{"formula": "monoclinic Hf4Lu2BaS12", "sg": "C2/m", "xc": "r2SCANh", "calculated min. direct gap [eV]": 3.03, "calculated density [g/cm3]": 5.32, "E_hull (compound itself excluded from the hull) [meV per atom]": 6}
{"formula": "Li2CdSiS4", "sg": "Pmn21", "xc": "HSE06", "calculated min. direct gap [eV]": 3.96, "observed": "band gap = 3.76 eV (orthorhombic)"}
{"formula": "orthorhombic Sr2Ba2GeTe2", "sg": "Fdd2", "xc": "HSE06", "calculated min. direct gap [eV]": 1.27, "calculated Eg (with SOC) [eV]": 1.23}
{"formula": "orthorhombic SnMgN2", "sg": "Pna21", "xc": "HSE06", "calculated min. direct gap [eV]": 2.32, "calculated Eg (with SOC) [eV]": 2.32, "calculated density [g/cm3]": 5.13, "E_hull (compound itself excluded from the hull) [meV per atom]": -35, "observed": "SnMgN2 (alloy, Fm-3m): band gap = 2.3 eV"}
{"formula": "monoclinic Cs2SiTe3", "sg": "C2/m", "xc": "HSE06", "calculated min. direct gap [eV]": 1.95, "calculated Eg (with SOC) [eV]": 1.82}
{"formula": "monoclinic Ir8In7K15O30", "sg": "Cm", "xc": "HSE06", "calculated min. direct gap [eV]": 2.78, "calculated Eg (with SOC) [eV]": 2.55}
{"formula": "orthorhombic Nb2LaCsO7", "sg": "Pmc21", "xc": "HSE06", "calculated min. direct gap [eV]": 3.70, "calculated Eg (with SOC) [eV]": 3.67, "calculated density [g/cm3]": 5.50, "E_hull (compound itself excluded from the hull) [meV per atom]": 6}
{"formula": "orthorhombic AlYO3", "xc": "HSE06", "calculated min. direct gap [eV]": 7.36, "calculated Eg (with SOC) [eV]": 7.34}
{"formula": "CsReO4", "sg": "Pbcn", "xc": "r2SCAN+rVV10", "calculated min. direct gap [eV]": 4.78}
{"formula": "orthorhombic AlCsGeO4", "sg": "Pna21", "xc": "HSE06", "calculated min. direct gap [eV]": 5.72}
{"formula": "orthorhombic Ga2SiSe", "sg": "Pna21", "xc": "HSE06", "calculated min. direct gap [eV]": 1.52, "calculated Eg (with SOC) [eV]": 1.45, "calculated density [g/cm3]": 4.37, "E_hull (compound itself excluded from the hull) [meV per atom]": 53}
{"formula": "tetragonal AlZnLiAs2", "sg": "P-4m2", "xc": "HSE06", "calculated min. direct gap [eV]": 1.59, "calculated Eg (with SOC) [eV]": 1.49}
{"formula": "MnTi2O6", "sg": "P21/c", "xc": "HSE06", "calculated min. direct gap [eV]": 2.37}
{"formula": "Cs4Zn5W6O25", "sg": "R3", "xc": "HSE06", "calculated min. direct gap [eV]": 5.17, "calculated Eg (with SOC) [eV]": 5.16}
{"formula": "cubic InZn4Na3F12", "sg": "Im-3", "xc": "HSE06", "calculated min. direct gap [eV]": 5.07, "calculated Eg (with SOC) [eV]": 4.86}
{"formula": "monoclinic Pt4Br7F9", "sg": "P2", "xc": "HSE06", "calculated min. direct gap [eV]": 2.29, "calculated Eg (with SOC) [eV]": 2.20}
{"formula": "tetragonal SnCa4As4", "sg": "P-421c", "xc": "HSE06", "calculated min. direct gap [eV]": 1.33}
{"formula": "β-K2SO4-type Tl2SeO4", "xc": "HSE06", "calculated min. direct gap [eV]": 4.58, "calculated Eg (with SOC) [eV]": 4.39}
{"formula": "La3InO6", "sg": "R-3", "xc": "HSEsol", "calculated min. direct gap [eV]": 5.05, "calculated Eg (with SOC) [eV]": 4.95, "calculated density [g/cm3]": 6.35, "E_hull (compound itself excluded from the hull) [meV per atom]": 29}
{"formula": "tetragonal TiEuO3", "xc": "HSE06", "calculated min. direct gap [eV]": 0.52}
{"formula": "cubic ZrCa6O8", "sg": "Fm-3m", "xc": "r²SCAN", "calculated min. direct gap [eV]": 4.63}
{"formula": "tetragonal BaLiTeF", "sg": "P4/nmm", "xc": "HSE06", "calculated min. direct gap [eV]": 3.39, "calculated Eg (with SOC) [eV]": 3.10}
{"formula": "monoclinic AlZnSiN3", "sg": "P21", "xc": "HSE06", "calculated min. direct gap [eV]": 5.13}
{"formula": "monoclinic Al5BeAg5CaTe12", "sg": "C2", "xc": "HSEsol", "calculated min. direct gap [eV]": 2.03, "calculated density [g/cm3]": 5.22, "E_hull (compound itself excluded from the hull) [meV per atom]": 64}